We ran DFT (LDA) on α-ThSi2-type lanthanum disilicide and found that its lattice constant a is 4.237 Å and its lattice constant c is 13.761 Å. Measurements on it find a = 4.272, c = 13.72 Å (ThSi2 type). When CsS2Sb (P2_1/c) is calculated with rev-vdW-DF2, the formation energy is -0.8 eV per atom. We ran MS2 on Na2O2 (sodium peroxide) (P-62m) and found that its lattice constant a is 6.164 Å and its lattice constant c is 4.437 Å. Experimentally, Na2O2 (P-62m) has a = 6.208, c = 4.46 Å (diffraction). When ErFeO3 (erbium orthoferrite) (Pnma) is calculated with DFT (LDA) (remark: 4f moments left out), the spin moment of Fe is 0.80 μB. As measured, ErFeO3 (Pnma) has an ordered moment of 4.6 μB (orthorhombic perovskite, for Fe, neutron diffraction). We ran r2SCANh on alpha-nickel(II) sulfide (P6_3/mmc) and found that its spin moment of Ni is 1.41 μB. Experimentally, NiS (P63/mmc) has an ordered moment of 1.66 μB (NiAs type, for Ni, 4.2 K, neutron diffraction). When A15 SnV3 is calculated with B3LYP, the volume is 17 Å³ per atom. When it is measured, the volume is 15.23 Å³/atom (diffraction). We ran LC-ωPBE on FeI2 (P-3m1) (on the r2SCAN+U+rVV10 structure) and found that its calculated least direct gap is 7.76 eV. When Al3Pd2Sm (P6/mmm) is calculated with vdW-DF-cx, the longitudinal speed of sound is 5.44 km/s, the transverse speed of sound is 3.05 km/s and the Debye temperature is 387 K. We ran r2SCANh on α-potassium nitrate and found that its formation energy is -1.0 eV per atom. When it is measured, the formation enthalpy is -494.5 kJ/mol (298.15 K, National Bureau of Standards evaluation of thermochemical measurements). When Ca2CuO3 (dicalcium cuprate) (Immm) is calculated with optB86b-vdW, the lattice constant a is 3.236 Å, the lattice constant b is 3.799 Å and the lattice constant c is 12.103 Å. As measured, it has a = 3.259, b = 3.779, c = 12.239 Å (diffraction, on the paper's own axes). We ran HSEsol on Ba2InSe5Y (Cmc2_1) and found that its lattice constant a is 4.237 Å, its lattice constant b is 18.693 Å and its lattice constant c is 13.235 Å. When Ba2InSe5Y (Cmc21) is measured, a = 4.252, b = 18.74, c = 13.271 Å (153 K, diffraction, on the paper's own axes). When cubic potassium zinc fluoride is calculated with DFT-r2SCAN, the lattice constant a is 4.049 Å. Experiment gives KZnF3 (Pm-3m) a = 4.054 Å. We ran PBE0 on As2Na2OTi2 (I4/mmm) and found that its volume is 18 Å³ per atom. When skutterudite iridium triarsenide is calculated with r2SCAN0, the volume is 19 Å³ per atom. When it is measured, the volume is 18.97 Å³/atom (diffraction). When rutile TiO2 (P42/mnm) is calculated with PBE+D3, the bulk modulus is 220 GPa. Experiment gives TiO2 (P42/mnm) a bulk modulus of 215.5 GPa (rutile, adiabatic, ultrasonic). We ran BEEF-vdW on lanthanum zirconate pyrochlore and found that its elastic constant C33 is 258 GPa, its elastic constant C44 is 84.0 GPa and its elastic constant C66 is 84.0 GPa.